Calculated properties

| Compound | Symmetry | Case | Functional | Remark | Result | experiment |
|---|---|---|---|---|---|---|
| CoPdSi2 | Pmc21, #26 | - | DFT (PBEsol) | - | elastic Debye temperature 476.6 K | - |
| HgPb2I4 | C2/m, #12 | - | r2SCAN meta-GGA | - | mean distance from I to its 3 nearest neighbours 3.256 Å | - |
| AuTlSe2 | C2, #5 | - | WC | - | formation energy -0.07 eV per atom | - |
| TiNi3Pt | Cm, #8 | - | SevenNet-l3i5 (machine-learned potential) | - | shear modulus (Hill average) 57.90 GPa; Young's modulus (Hill average) 157.6 GPa; highest zone-centre vibration of the computed cell 227.5 cm⁻¹; energy of mixing from TiNi4 and TiPt4 in the I4/m structure -9.846 meV/atom; Poisson's ratio (Hill average) 0.361; longitudinal speed of sound in a polycrystal 4.906 km/s | - |
| CrC | Fm-3m, #225 | (110) biaxial strain, ε = +0.8% | optB88-vdW | - | volume 8.8 Å³ per atom | - |
| Ba2CuO4 | I4/mmm, #139 | - | WC | - | density of states within about 0.2 eV of the Fermi level 0.612 states/eV per atom | - |
| LaScP2 | P4/mmm, #123 | with the lattice vectors of LaYP2 | HSE12s | - | calculated band gap 0.00 eV | - |
| SrCu2In2 | I4/mmm, #139 | - | DFT (PBEsol) | - | formation energy -0.20 eV per atom | - |
| ScRuNiGa | F-43m, #216 | - | HSE06 hybrid DFT | - | density of states within about 0.2 eV of the Fermi level 0.169 states/eV per atom; mean Fermi velocity 4.723 10⁵ m/s; shear modulus (Hill average) 87.88 GPa; Young's modulus (Hill average) 224.3 GPa; elastic constant C11 273.5 GPa; elastic constant C12 113.7 GPa | - |
| RbScZnBr6 | P312 | - | DFT (PBEsol) | doubtful | hole mass (harmonic mean over directions) 1.737 m_e | - |
| PdSeO3 | P21/m, #11 | -2.4% (001) biaxial strain, out-of-plane dimension fixed | r2SCAN+rVV10 | - | lowest optical phonon at the zone centre (negative if imaginary) 101.8 cm⁻¹ | - |
| AgAlC4P2N2 | Cmm2, #35 | - | DFT (PBEsol) | without LO-TO splitting | highest zone-center phonon 2231 cm⁻¹ | - |
| LuTiGe4 | Amm2 | - | r2SCAN meta-GGA | - | lowest optical phonon at the zone centre (negative if imaginary) 90.31 cm⁻¹ | - |
| BaPbBO3Br | P3, #143 | - | MACE-MPA-0 (machine-learned potential) | - | volume 24.9 Å³ per atom | - |
| BeZn3Te4 | P-43m | -1.5% biaxial strain in the (001) plane | BLYP+D3(BJ)-ATM | without LO-TO splitting | highest zone-center phonon 442 cm⁻¹ | - |
| MgAl2Se4 | I-4, #82 | - | DFT (PBEsol) | - | static dielectric constant 8.3 | - |
| Rh5Ni | P4/mmm, #123 | +2% [001] uniaxial strain | r2SCAN meta-GGA | - | lattice constant a 2.662 Å; lattice constant c 11.26 Å; density 11.93 g/cm³; mean distance to the nearest neighbour 2.619 Å; shortest distance from Ni to its first shell of neighbours 2.577 Å; longest distance from Ni to its first shell of neighbours 2.662 Å | - |
| ScAs3Te6 | R3m, #160 | - | DFT-LDA | - | formation energy -0.33 eV per atom | - |
| rhombohedral Bi | R-3m | +1.5% uniaxial strain along [1-100] | HSE12s | - | volume 36.1 Å³ per atom | unstrained Bi (R-3m): volume = 35.38 Å³/atom (diffraction) |
| LuCuSn | P63mc | - | PET-OMAD-S (machine-learned potential) | - | volume 20.0 Å³ per atom | - |
| Ti6PtAs2 | P-62m | - | PET-OMat-S (machine-learned potential) | - | elastic constant C44 68.29 GPa; Poisson's ratio (Hill average) 0.321; longitudinal speed of sound in a polycrystal 5.469 km/s; transverse speed of sound in a polycrystal 2.811 km/s; elastic Debye temperature 367.9 K | - |
| BaZrAsPO8 | Cm, #8 | -2.4% (001) biaxial strain, out-of-plane dimension fixed | r2SCAN meta-GGA | without LO-TO splitting | highest zone-center phonon 1161 cm⁻¹ | - |
| VAu4 | I4/mmm | -1.5% biaxial strain in the (001) plane | r2SCAN-L | - | volume 17.0 Å³ per atom | - |
| ScZrCu2Ga2 | P-6m2, #187 | - | r2SCAN meta-GGA | - | formation energy -0.53 eV per atom | - |
| Cd2ZnSTe2 | Imm2, #44 | - | DFT (PBEsol) | without LO-TO splitting | highest zone-center phonon 247 cm⁻¹ | - |
| α-SnS | Pnma | -2.25% biaxial strain in the (001) plane | MS1 | doubtful: the cell may not be fully relaxed | energy relative to the unstrained cell 0.579 meV/atom; mean in-plane stress, positive in tension -0.675 GPa | - |
| BaPdHgIn | R3m | - | HSEsol | - | density of states within about 0.2 eV of the Fermi level 0.471 states/eV per atom; mean Fermi velocity 5.724 10⁵ m/s; shear modulus (Hill average) 13.91 GPa; Young's modulus (Hill average) 38.08 GPa; elastic constant C11 88.22 GPa; elastic constant C12 61.46 GPa | - |
| SrPtO3 | Cmcm | - | DFT (PBEsol) | - | shear modulus (Hill average) 73.17 GPa; Young's modulus (Hill average) 190.5 GPa; Poisson's ratio (Hill average) 0.302; longitudinal speed of sound in a polycrystal 5.368 km/s; transverse speed of sound in a polycrystal 2.859 km/s | - |
| ordered Cd0.5Mg0.5S0.25Te0.75 | Pmm2, #25 | - | HSE06 hybrid DFT | - | calculated smallest direct gap 2.126 eV | - |
| Ta3MoAsP3 | Amm2, #38 | - | r2SCAN+D3(BJ)-ATM | - | volume 15.7 Å³ per atom | - |
| ZrSiP2 | Pm, #6 | - | rVV10 | - | calculated band gap 0.00 eV | - |
| RuPt2Zn | P4/mmm, #123 | - | rMS-RPBEl | - | volume 14.3 Å³ per atom | - |